First-principles data

Calculations on monoclinic Te3SeO8 in C2, #5 (at p = 8 GPa) with PBEsol (remark: without LO-TO splitting) yield a highest phonon wavenumber at q = 0 (without LO–TO splitting) of 769 cm-1.

Calculations on orthorhombic B4PAsSb2 in Pmm2, #25 (at p = 6 GPa) with PBEsol (remark: doubtful: the smearing may have much effect on the result; without LO-TO splitting) yield a highest phonon wavenumber at q = 0 (without LO–TO splitting) of 725 cm-1.

With PBEsol, we obtain for In4S4TeSe in Imm2 (+3% shear strain between [010] and [001]) (remark: without LO-TO splitting) a highest phonon wavenumber at q = 0 (without LO–TO splitting) of 337 cm-1.

Calculations on zinc-blende SiGe in F-43m, #216 (at p = 6 GPa) with r2SCAN (remark: without LO-TO splitting) yield a highest phonon wavenumber at q = 0 (without LO–TO splitting) of 441 cm-1. Experiment gives Si0.5Ge0.5 (diamond-type random alloy, Fd-3m) a highest zone-centre phonon of 490 cm⁻¹ (film, 300 K, Raman scattering).

Calculations on tetragonal Ca2H2BrI in P4mm, #99 (at the lattice parameters of Sr2H2BrI) with LDA (remark: without LO-TO splitting) yield a highest phonon wavenumber at q = 0 (without LO–TO splitting) of 896 cm-1.

With r2SCAN, we obtain for orthorhombic Zn4MgS3Te2 in Imm2, #44 (remark: without LO-TO splitting) a highest phonon wavenumber at q = 0 (without LO–TO splitting) of 355 cm-1.

Calculations on monoclinic Ta2GaAlCa2O10 in C2, #5 with PBEsol (remark: without LO-TO splitting) yield a highest phonon wavenumber at q = 0 (without LO–TO splitting) of 910 cm-1.

With PET-OMat-S (machine-learned potential), we obtain for tetragonal NiCoZrSi2 in I-4m2, #119 (remark: without LO-TO splitting) a highest phonon wavenumber at q = 0 (without LO–TO splitting) of 483 cm-1.